Calculated properties

Q: What does r2SCAN+U give for CdMnSnO4 (space group Imma)?
A: The maximum local magnetic moment is 4.23 μB, the spontaneous magnetization is 0.00 T, the Fermi-level spin polarization magnitude is 0.00 % and the magnetic energy difference ΔE = E_other − E_FM (lowest-energy other order) is -7 meV per magnetic atom.

Measurements on Mn3Co20B6 (alloy, Fm-3m) find a saturation moment per atom of 0.6931 μB (6 K, SQUID magnetometry).
Q: What does DFT (r2SCAN) give for Mn3Co20B6 (space group Fm-3m)?
A: The maximum local magnetic moment is 3.47 μB, the spontaneous magnetization is 1.54 T, the Fermi-level spin polarization magnitude is 36 % and the magnetic energy difference ΔE = E_other − E_FM (lowest-energy other order) is 26 meV per magnetic atom.

Q: What does DFT (r2SCAN) give for Co5Cu (space group Amm2)?
A: The maximum local magnetic moment is 1.93 μB, the spontaneous magnetization is 1.61 T, the Fermi-level spin polarization magnitude is 61 % and the magnetic energy difference ΔE = E_other − E_FM (lowest-energy other order) is 68 meV per magnetic atom.

Q: What does DFT (r2SCAN) give for Mn3Cu5 (space group Cmmm)?
A: The maximum local magnetic moment is 3.85 μB, the spontaneous magnetization is 0.00 T, the Fermi-level spin polarization magnitude is 0.00 % and the magnetic energy difference ΔE = E_other − E_FM (lowest-energy other order) is -137 meV per magnetic atom.

Task: estimate the DFT (r2SCAN) result for GdBi4O8 (space group Cm) (remark: the magnetic order is undecided).
Answer: maximum local magnetic moment 6.86 μB, spontaneous magnetization 0.00 T, Fermi-level spin polarization magnitude 0.00 % and magnetic energy difference ΔE = E_other − E_FM (lowest-energy other order) -3 meV per magnetic atom

Task: estimate the r2SCAN+U result for VP2O7 (space group C2/c) (remark: the magnetic order is undecided).
Answer: maximum local magnetic moment 0.72 μB, spontaneous magnetization 0.00 T and magnetic energy difference ΔE = E_other − E_FM (lowest-energy other order) 0.0 meV per magnetic atom

Task: estimate the DFT (r2SCAN) result for CoNi3Ga (space group R-3m).
Answer: maximum local magnetic moment 1.63 μB, spontaneous magnetization 0.54 T, Fermi-level spin polarization magnitude 41 % and magnetic energy difference ΔE = E_other − E_FM (lowest-energy other order) 9 meV per magnetic atom

Q: What does r2SCAN+U give for CuCdMn2O6 (space group C2/m)?
A: The maximum local magnetic moment is 2.64 μB, the spontaneous magnetization is 0.00 T and the magnetic energy difference ΔE = E_other − E_FM (lowest-energy other order) is -35 meV per magnetic atom.

Task: estimate the DFT (r2SCAN) result for RbLaFe4As4 (space group P4/mmm).
Answer: maximum local magnetic moment 2.83 μB, spontaneous magnetization 0.00 T, Fermi-level spin polarization magnitude 0.00 % and magnetic energy difference ΔE = E_other − E_FM (lowest-energy other order) -175 meV per magnetic atom

Q: What does DFT (r2SCAN) give for Li2MnPt9 (space group P4/mmm)?
A: The maximum local magnetic moment is 4.09 μB, the spontaneous magnetization is 0.00 T, the Fermi-level spin polarization magnitude is 0.00 % and the magnetic energy difference ΔE = E_other − E_FM (lowest-energy other order) is -19 meV per magnetic atom.

Task: estimate the r2SCAN+U result for GdMoO4F (space group P21/c) (remark: the magnetic order is undecided).
Answer: maximum local magnetic moment 6.86 μB, spontaneous magnetization 0.00 T and magnetic energy difference ΔE = E_other − E_FM (lowest-energy other order) 0.0 meV per magnetic atom

Task: estimate the r2SCAN+U result for LuWO4 (space group P2/c).
Answer: maximum local magnetic moment 0.40 μB, spontaneous magnetization 0.00 T and magnetic energy difference ΔE = E_other − E_FM (lowest-energy other order) -2 meV per magnetic atom

Task: estimate the DFT (r2SCAN) result for Sc6Fe2Hg (space group Immm).
Answer: maximum local magnetic moment 2.25 μB, spontaneous magnetization 0.06 T, Fermi-level spin polarization magnitude 26 % and magnetic energy difference ΔE = E_other − E_FM (lowest-energy other order) 15 meV per magnetic atom

Q: What does DFT (r2SCAN) give for Cr2Mn3Ga (space group P4/mmm)?
A: The maximum local magnetic moment is 3.77 μB, the spontaneous magnetization is 0.66 T and the Fermi-level spin polarization magnitude is 14 %.

Q: What does r2SCAN+U give for CsMgVF6 (space group Imma)?
A: The maximum local magnetic moment is 1.52 μB, the spontaneous magnetization is 0.00 T and the magnetic energy difference ΔE = E_other − E_FM (lowest-energy other order) is -1 meV per magnetic atom.

Q: What does DFT (r2SCAN) give for CaMn3Al9 (space group C2/m) (remark: the magnetic order is undecided)?
A: The maximum local magnetic moment is 2.82 μB, the spontaneous magnetization is 0.00 T, the Fermi-level spin polarization magnitude is 0.00 % and the magnetic energy difference ΔE = E_other − E_FM (lowest-energy other order) is -13 meV per magnetic atom.